Calculated properties

rhombohedral CoBaF6 (R-3m) / PET-OMat-S (machine-learned potential) (remark: without LO-TO splitting) / highest-frequency Γ mode without LO–TO splitting: 571 cm-1
fluorite-type lanthanum dihydride, +1% biaxial strain in the (110) plane / HSE / calculated VBM–CBM gap: 0.00 eV; vs expt.: unstrained LaH2 (Fm-3m): band gap = 0 eV (a metal, no gap)
TaW5 (Cmmm), -1.2% uniaxial strain along [001] / HSE / volume per atom: 16.0 Å³/atom
cubic GaPtFeMn (F-43m) / r²SCAN (remark: doubtful) / wavenumber of the lowest-lying optical phonon at the Brillouin zone centre (negative if imaginary): 150.5 cm-1
cubic TiRaO3 (Pm-3m), on the lattice of RaHfO3 / HSE / calculated VBM–CBM gap: 2.79 eV
scheelite strontium tungstate, +0.75% uniaxial strain along [110] / SOGGA / ⟨ε_∞⟩: 3.568 / direction-averaged n(0): 1.889; vs expt.: unstrained SrWO4 (scheelite, I41/a): refractive index = 1.8696 (at 546.1 nm, in the basal plane)
tetragonal Ag2AuZr (I4/mmm) / GGA-PBEsol / volume per atom: 17.7 Å³/atom
low cristobalite (silica) / GGA-PBEsol / single-crystal elastic constant C33: 45.30 GPa / single-crystal elastic constant C44: 71.07 GPa / Poisson's ratio (Hill): -0.227 / aggregate compressional wave velocity V_P: 5.491 km/s / polycrystalline transverse sound velocity: 4.227 km/s / Θ_D (elastic): 546.2 K; vs expt.: C33 = 42.4 GPa (Brillouin scattering), C44 = 67.2 GPa (single crystal, Brillouin scattering), Poisson's ratio = -0.16 (α-cristobalite, average over directions), Debye temperature = 475 K (cristobalite, low-temperature limit); SiO2 (amorphous): transverse speed of sound = 3764 m/s (293 K, fused silica); SiO2 (amorphous, fused quartz): longitudinal speed of sound = 5.96 km/s (isotropic glass)
rhombohedral ordered CdSe0.5Te0.5 (R3m), -1% uniaxial strain along [0001] / r²SCAN / calculated VBM–CBM gap: 0.67 eV
kesterite Cu2ZnSnSe4 (I-4), +4.5% shear strain between [110] and [001] / r²SCAN (remark: without LO-TO splitting) / highest-frequency Γ mode without LO–TO splitting: 228 cm-1; vs expt.: unstrained Cu2ZnSnSe4 (I-4): highest zone-centre phonon = 236 cm⁻¹ (powder, Raman)
rhombohedral AlInSc2N4 (R3m), +1.5% biaxial strain in the (0001) plane / HSE / calculated minimum direct band gap: 2.892 eV
GaSbSeTe2 (C2/m), on the lattice of ScSbSeTe2 / HSE06+D3(BJ) / calculated VBM–CBM gap: 0.00 eV
hexagonal ordered BCl1.5I1.5 (P-6), at 1 GPa / rVV10 (remark: without LO-TO splitting) / highest-frequency Γ mode without LO–TO splitting: 880 cm-1
YNbN2 (R-3m) / PBEsol+DMFT / long-time d-shell moment in the paramagnet (maximum over sites): 0.129 Bohr magnetons / instantaneous d-shell moment (maximum over sites): 1.596 Bohr magnetons / QP mass enhancement: 1.115
monoclinic In2Ag2TeS3 (C2), on the lattice of Ag2Ga2TeS3 / r²SCAN / mean NN distance: 2.460 Å / ⟨d_NN⟩ (In site, 4-fold coordination): 2.493 Å
HfSn2GeO8 (Cmm2) / DFT-LDA / harmonic mean of the directional hole effective masses: 1.569 m0